DFT results

When Mn2Co4SnSb (space group R-3m) is calculated with PET-OMat-S (machine-learned potential), the arithmetic mean of the Voigt and Reuss shear moduli is 79.87 GPa, the isotropic Young's modulus in the Voigt–Reuss–Hill (VRH) scheme is 207.0 GPa, the elastic modulus C11 is 293.9 GPa, the elastic modulus C12 is 115.6 GPa, the elastic modulus C13 is 95.96 GPa and the elastic modulus C33 is 317.1 GPa.

When A15 Ta3Au (space group Pm-3n) (-3% (110) biaxial strain) is calculated with EAM (force field), the E_strain is 22.73 meV per atom and the mean in-plane stress σ_∥ (positive = tensile) is -6.454 GPa.

When Mo2Nb2S7Se (space group P3m1) is calculated with optB88-vdW (remark: doubtful), the density of electronic states g(E) within roughly 0.4 eV on either side of the Fermi level is 0.369 states/eV per atom.

When hexagonal strontium titanium oxide SrTiO3 (space group P63/mmc) (+2.4% (0001) biaxial strain) is calculated with DFT (PBEsol) (remark: doubtful), the hole effective mass m_h* harmonically averaged over directions is 1.397 mₑ.

We ran MACE-MPA-0+D3(BJ) (machine-learned potential) on monoclinic Mo4S7Se (space group Cm) and found that its heat of formation is -0.95 eV/atom.

When hexagonal InGaO3 (space group P63/mmc) is calculated with HSE06 hybrid DFT, the calculated minimum direct band gap is 3.503 eV. Experimentally, InGaO3 (β-Ga2O3 type, C2/m) has a band gap of 3.3 eV (approximate).

When hexagonal Nb4C2PS (space group P-6m2) (+1.2% (0001) biaxial strain) is calculated with DFT-LDA, the density of electronic states g(E) within roughly 0.2 eV on either side of the Fermi level is 0.411 states/eV per atom.

When orthorhombic intermetallic CuSn4 (space group Ccce) (+1% (001) biaxial strain) is calculated with RPBE (remark: doubtful), the density of electronic states g(E) within roughly 0.2 eV on either side of the Fermi level is 0.452 states/eV per atom.

When trigonal Pb5Ge2Si5 (space group P3m1) (with the lattice vectors of Sn5Ge2Si5) is calculated with DFT (PBE), the density of electronic states g(E) within roughly 0.4 eV on either side of the Fermi level is 0.421 states/eV per atom.

We ran PBE+U on rhombohedral intermetallic Ba2Gd3Al9 (space group R3m) and found that its heat of formation is -0.37 eV/atom.

When cubic cesium thallium nickel fluoride Cs2TlNiF6 (space group Fm-3m) is calculated with DFT (PBEsol), the density of electronic states g(E) within roughly 0.2 eV on either side of the Fermi level is 0.305 states/eV per atom, the spin polarization near the Fermi level is 77.07 % and the highest spin magnetic moment among all atomic sites is 1.030 μB.

We ran DFT (PBEsol) on Cd3ZnTe4 (space group Cm) (+3% biaxial strain in the (001) plane) and found that its atomic volume is 33.4 Å^3/atom.

When cubic CsPbF3 (space group Pm-3m) ((001)-plane biaxial strain: +2%, cell clamped out of plane) is calculated with MACE-MPA-0 (machine-learned potential), the lowest zone-center optical phonon frequency (negative if imaginary) is -50.76 cm⁻¹.

We ran WC on B1 TaC (-2.4% (001) biaxial strain) and found that its density of electronic states g(E) within roughly 0.2 eV on either side of the Fermi level is 0.310 states/eV per atom and its mean Fermi velocity ⟨v_F⟩ is 9.642 10⁵ m/s.

We ran r2SCAN meta-GGA on 10H-SiC (space group P3m1) (uniaxial ε_[1-100] = +2%, ε_⊥ = 0) and found that its hole effective mass m_h* harmonically averaged over directions is 0.555 mₑ, its E_strain is 6.524 meV per atom and its σ (uniaxial, tension positive) is 10.09 GPa. Measurements on unstrained SiC (α, P63mc) find a hole mass of 1 m_e (weighted average).

We ran PET-OMat-S (machine-learned potential) on CdMg4O5 (space group Cm) (remark: without LO-TO splitting) and found that its top zone-centre optical mode is 570 cm⁻¹.

We ran HSE06@PBE on a 2D slab of W2Mo2S5Se3 (uniaxial strain ε_yy = +1.2%, y in-plane and ⊥ shortest lattice vector) (remark: doubtful) and found that its conduction band minimum below the vacuum level is 3.42 eV.

When tetragonal barium zirconium titanium oxide Ba2ZrTiO6 (space group P4/mmm) (uniaxial ε_[001] = +2.4%, ε_⊥ = 0) is calculated with DFT (PBE), the calculated minimum direct band gap is 2.004 eV.

When hexagonal Mg2SbS2 (space group P63/mmc) is calculated with DFT-LDA, the atomic volume is 22.6 Å^3/atom.

When tetragonal intermetallic W2Nb (space group I4/mmm) is calculated with rSCAN, the calculated band-gap energy is 0.00 eV.

We ran rVV10 on hexagonal niobium tungsten selenide NbWSe4 (space group P-6m2) and found that its lattice parameter a is 3.427 Å, its c-axis lattice parameter is 13.05 Å, its mass per unit volume is 7.411 g/cm³ and its ⟨d_NN⟩ is 2.605 Å.

We ran DFT (PBEsol) on monoclinic niobium molybdenum nitride NbMoN2 (space group Cm) (+2% (001) biaxial strain) and found that its maximum distance from Nb to its first-shell neighbors is 2.249 Å and its relative change in the (001) interplanar spacing is -1.263 %.

When tetragonal ruthenium cobalt silicide RuCoSi4 (space group P4/mmm) is calculated with DFT (PBEsol) (remark: doubtful: it includes the strain energy of another functional's geometry), the heat of formation is -0.45 eV/atom.

We ran MACE-MPA-0 (machine-learned potential) on trigonal magnesium zinc oxide MgZnO2 (space group P3m1) (P3m1 chemical order, 17% hetero-pairs) and found that its atomic volume is 12.3 Å^3/atom.

When γ-CuCl (+1.5% (110) biaxial strain) is calculated with DFT (PBE), the atomic volume is 20.2 Å^3/atom. Measurements on unstrained CuCl (F-43m) find a volume of 19.90 Å³/atom (diffraction).

When tetragonal intermetallic RuCoNiAl3 (space group P4mm) (with the lattice vectors of RuIrNiAl3) is calculated with DFT (PBEsol), the magnetic moment per atom is 0.00 Bohr magnetons per atom.

When orthorhombic lithium tantalum oxide LiTaO3 (space group Cmcm) is calculated with DFT (PBEsol), the maximum distance from Li to its first-shell neighbors is 2.038 Å.

When tetragonal palladium cobalt silicide PdCoSi4 (space group P4/mmm) (+0.75% (001) biaxial strain) is calculated with DFT (PBEsol), the lattice parameter a is 3.814 Å, the c-axis lattice parameter is 5.788 Å, the mass per unit volume is 5.476 g/cm³, the ⟨d_NN⟩ is 2.342 Å, the shortest Co–neighbor distance in the first coordination shell is 2.315 Å and the maximum distance from Co to its first-shell neighbors is 2.315 Å.

When cubic intermetallic Pd2AuBi (space group Fm-3m) is calculated with PET-OMAD-S (machine-learned potential) (remark: without LO-TO splitting), the top zone-centre optical mode is 137 cm⁻¹.

We ran PBE+D3(BJ) on trigonal Ga4SeS3 (space group P3m1) (uniaxial ε_[1-100] = +2.4%, ε_⊥ = 0) and found that its E_strain is 3.717 meV per atom and its σ (uniaxial, tension positive) is 2.388 GPa.

When tetragonal GaAlPSb (space group I-4m2) is calculated with DFT (PBEsol), the H_V (empirical estimate) is 5.645 GPa, the polycrystalline longitudinal sound velocity is 5.212 km s⁻¹, the isotropic aggregate V_S is 2.961 km s⁻¹ and the θ_D from elastic constants is 338.4 K.

When monoclinic Li2TeO3 (space group Cc) is calculated with HSE06@PBE, the calculated minimum direct band gap is 4.210 eV.